Computed values

Q: What does r²SCAN give for monoclinic AlGa2B2As5 (space group Cm) (biaxial ε_∥ = -0.5%, (010) plane)?
A: The volume is 18.7 Å³ per atom.

Task: estimate the HISS result for monoclinic PdIr2CoY2 (space group C2/m) (remark: not the ground state).
Answer: density of states within about 0.2 eV of the Fermi level 0.328 states/eV per atom, spin polarisation near the Fermi level -12.31 % and largest spin moment on one atom 2.068 μB

Q: What does HSE give for hexagonal VTe2 (space group P-6m2) (FM)?
A: The net moment is 0.33 μB per atom.

Task: estimate the PET-OMat-S (machine-learned potential) result for tetragonal GaAuPd2 (space group P4_2/mmc) (remark: without LO-TO splitting).
Answer: top optical phonon 222 cm⁻¹

Task: estimate the DFT-LDA result for Sc2SeTe2 (space group R-3m) (+2.4% biaxial strain in the (0001) plane, other dimensions held).
Answer: energy relative to the unstrained cell 8.817 meV/atom and mean in-plane stress, positive in tension 2.362 GPa

Q: What does GGA-PBEsol give for tetragonal In5CN4 (space group I4/m) (+2.25% (110) biaxial strain, out-of-plane dimension fixed)?
A: The density of states within about 0.2 eV of the Fermi level is 0.476 states/eV per atom, the energy relative to the unstrained cell is 14.04 meV/atom and the mean in-plane stress, positive in tension is 7.798 GPa.

Task: estimate the GGA-PBEsol result for tetragonal Al5Co4Mn (space group P4/mmm).
Answer: density 6.150 g/cm³, mean distance to the nearest neighbour 2.453 Å, lattice constant a 2.820 Å, lattice constant c 14.45 Å and mean distance from the Al site to its first shell of neighbours 2.534 Å

Task: estimate the HSE result for monoclinic Fe3ScCa2O8 (space group Cm).
Answer: energy of formation -2.45 eV per atom

Task: estimate the r²SCAN result for trigonal Cd2TlCsSb2 (space group P-3m1) (remark: doubtful: it relaxed to a cell whose proportions differ from the given one's by over 8%).
Answer: calculated smallest direct gap 0.171 eV

Task: estimate the DD-r2SCANH result for trigonal ZrCaSO6 (space group P312).
Answer: calculated band gap 5.15 eV

Task: estimate the SevenNet-l3i5 (machine-learned potential) result for InGaF6 (space group R-3) (remark: without LO-TO splitting).
Answer: top optical phonon 585 cm⁻¹

Q: What does vdW-DF-C09 give for BaPbHgO2Br2 (space group Cm) (remark: doubtful)?
A: The hole mass (harmonic mean over directions) is 2.854 m_e.

Q: What does r²SCAN give for tetragonal ZnSr3 (space group P4/mmm) (biaxial ε_∥ = +1%, (001) plane)?
A: The volume is 42.3 Å³ per atom.

Q: What does r²SCAN give for Pt3Ni2 (space group P-1) (spins ferromagnetic)?
A: The calculated band gap is 0.00 eV.

Task: estimate the MACE-MPA-0 (machine-learned potential) result for rhombohedral NbLu2NaO6 (space group R3) (25% unlike-species pairs, R3 ordering).
Answer: energy relative to the R3 order with 100% unlike pairs 26.99 meV/atom

Task: estimate the r²SCAN result for tetragonal Al4BAs5 (space group I-4m2).
Answer: energy of formation -0.40 eV per atom

Q: What does optB88-vdW give for Cd3CaO4 (space group Cmmm) (+0.5% biaxial strain in the (001) plane)?
A: The volume is 13.7 Å³ per atom.

Q: What does GGA-PBEsol give for rhombohedral ordered PbS0.25Te0.75 (space group R-3m) (biaxial ε_∥ = -3%, (0001) plane)?
A: The volume is 30.4 Å³ per atom.

Q: What does r²SCAN give for Hf2PdN (space group Cmcm)?
A: The density of states within about 0.2 eV of the Fermi level is 0.607 states/eV per atom.

Q: What does r2SCAN-L give for InAl5P2As4 (space group Cm) (remark: doubtful)?
A: The mean electron mass is 0.35 electron masses.

Q: What does PET-MAD-S 1.6 (machine-learned potential) give for zincblende TaN?
A: The volume is 13.2 Å³ per atom.
In experiments on TaN (P6/mmm), the volume is 11.28 Å³/atom (diffraction).

Task: estimate the TPSS result for tetragonal AlNa3F6 (space group I4/mmm) (20 GPa).
Answer: volume 11.3 Å³ per atom
When AlNa3F6 (P21/c) at ambient pressure is measured, the volume is 11.79 Å³/atom (295 K, diffraction).

Task: estimate the HSE result for trigonal W3SnSe5Te3 (space group P3m1).
Answer: calculated band gap 0.00 eV

Task: estimate the GGA-PBEsol result for orthorhombic TaAl2C2 (space group Immm) (4.5 GPa).
Answer: density of states within about 0.2 eV of the Fermi level 0.380 states/eV per atom

Q: What does r²SCAN give for chalcopyrite CuBSe2 (space group I-42d)?
A: The median energy of the optical transitions is 5.032 eV.

Q: What does M08-SO give for orthorhombic PbSb2O6 (space group Pmma)?
A: The calculated smallest direct gap is 6.964 eV.

Task: estimate the PET-MAD-S 1.6 (machine-learned potential) result for monoclinic TiHf2SiO8 (space group P2/m) (3 GPa).
Answer: volume 10.7 Å³ per atom

Q: What does rMS-RPBEl give for HfSTe (space group P2/m) (remark: doubtful: it includes the strain energy of another functional's geometry)?
A: The energy relative to the R-3m structure is 10.96 meV/atom.

Q: What does r²SCAN give for rhombohedral CoGaF6 (space group R-3) (at the lattice parameters of CrCoF6) (remark: doubtful: the run may have ended in a false, metastable or unconverged electronic or spin state)?
A: The calculated band gap is 0.00 eV.

Task: estimate the PET-OMat-S (machine-learned potential) result for monoclinic In6PAs2Sb3 (space group Cm).
Answer: volume 32.5 Å³ per atom

Task: estimate the rev-vdW-DF2 result for BaIn2O4 (space group R-3m) (+3.6% shear strain between [1-100] and [11-20]) (remark: doubtful).
Answer: hole mass (harmonic mean over directions) 2.660 m_e

Q: What does r²SCAN give for rhombohedral WTaCSi (space group R3m)?
A: The volume is 13.5 Å³ per atom.